Computed values

Crystal & Space group & Case & Method & Remark & Result & measured \\
\hline
orthorhombic perovskite strontium molybdate(IV) & Imma & +1.5% uniaxial strain along [001] & OFR2 & - & V/N 12 Å³ per atom & - \\
Cd4S3Se & Pm & - & CHGNet 0.3.0+D3(BJ) (machine-learned potential) & - & V/N 26 Å³ per atom & - \\
K2ZrTaN6 & P4/mmm & P4/mmm order with 67% unlike pairs & rMS-RPBEl & doubtful: it includes the strain energy of another functional's geometry & relative energy E$_{rel}$ (reference: Fm$\bar{3}$m ordering) 11.53 meV/atom & - \\
Hf$_2$NbWC$_4$ & C2/m & - & DFT-LDA & - & V/N 11 Å³ per atom & - \\
Al$_4$ZrTi$_2$O$_{12}$ & R$\bar{3}$ & +3% uniaxial strain along [11-20] & r2SCAN meta-GGA & - & electron effective mass m* 2.66 mₑ & - \\
Cs$_2$CuAuCl$_2$Br$_4$ & I4/mmm & -2% uniaxial strain along [100] & r2SCAN meta-GGA & - & V/N 31 Å³ per atom & - \\
CrMnCo$_4$Al$_2$ & R$\bar{3}$m & - & PET-OMat-S (machine-learned potential) & - & ΔH$_f$ -0.3 eV atom⁻¹ & - \\
FeNi$_5$ & P$\bar{6}$2m & - & r2SCAN meta-GGA & - & electronic density of states near the Fermi level (within about 0.2 eV) 0.919 states/eV per atom; spin polarisation in the vicinity of the Fermi level -68.71 %; G$_{VRH}$ 89.31 GPa; Hill-averaged Young's modulus 235.3 GPa; single-crystal elastic constant C11 345.3 GPa; single-crystal elastic constant C12 170.2 GPa & - \\
Ag3InP2O8 & C2/m & +3% biaxial strain in the (001) plane, other dimensions held & r2SCAN meta-GGA & - & calculated band gap 1.7 eV & - \\
Sn8Ge7Si & P3m1 & +0.5% biaxial strain in the (11-20) plane & r2SCAN meta-GGA & - & V/N 29 Å³ per atom & - \\
FeNi6Cu & P4/mmm & - & DFT-LDA & - & frequency of the lowest Γ-point optical mode (negative values denote imaginary frequencies) 160.6 1/cm & - \\
EuMg$_2$Ag$_4$ & I4/mmm & - & DFT (PBEsol) & - & V/N 20 Å³ per atom & - \\
YGaI$_2$Cl$_2$ & P$\bar{1}$ & +1% biaxial strain in the (001) plane & vdW-DF & - & calculated band gap 1.7 eV & - \\
HP1-silicon disulfide & - & -1.2% uniaxial strain along [001] & vdW-DF-C09 & - & electron effective mass m* 0.51 mₑ & - \\
TiSe & Pnma & -2.4% biaxial strain in the (001) plane & DFT (PBEsol) & - & electronic density of states near the Fermi level (within about 0.2 eV) 0.525 states/eV per atom; E$_{strain}$ 11.55 meV/atom; average of the two in-plane principal stresses (tension taken as positive) -4.502 GPa & - \\
double perovskite La$_2$FeCoO$_6$ & R$\bar{3}$ & - & DFT (PBEsol) & - & net magnetic moment μ 0.5 μB/atom & - \\
ordered Ge$_{0.5}$Sn$_{0.5}$S$_{0.25}$Te$_{0.75}$ & P4/mmm & - & DFT-LDA & doubtful: it includes the strain energy of another functional's geometry & ΔH$_f$ -0.2 eV atom⁻¹ & - \\
Mg$_2$Cd$_3$AgCu$_2$ & C222 & - & r2SCAN meta-GGA & - & electronic density of states near the Fermi level (within about 0.2 eV) 0.216 states/eV per atom & - \\
Sr2MnNbO6 & Fm-3m & - & LAK & - & electronic density of states near the Fermi level (within about 0.2 eV) 0.166 states/eV per atom; spin polarisation in the vicinity of the Fermi level 100 %; maximum spin magnetic moment on a single atom 3.720 μ_B & - \\
calcium hexafluoroplumbate (CaPbF$_6$) & R$\bar{3}$ & - & DSH & - & calculated band gap 7.1 eV & - \\
ordered AuBSTe$_{0.5}$Se$_{0.5}$ & C2 & - & DFT (PBEsol) & doubtful: the gap is so narrow that the bands may be inverted & electron effective mass m* 0.19 mₑ & - \\
ordered As$_2$S$_{0.5}$Se$_{2.5}$ & C2/m & - & PET-OMat-S (machine-learned potential) & - & ΔH$_f$ -0.1 eV atom⁻¹ & - \\
Zr$_5$AlC$_2$ & P$\bar{6}$m2 & - & optB88-vdW & doubtful: it includes the strain energy of another functional's geometry & ΔH$_f$ -0.6 eV atom⁻¹ & - \\
carbon dioxide (CO$_2$) & Pbcn & at 1.5 GPa & r2SCAN+D3(BJ)-ATM & - & V/N 13 Å³ per atom & CO2 (Pa-3) at ambient pressure: volume 14.82 Å³/atom (150 K, diffraction) \\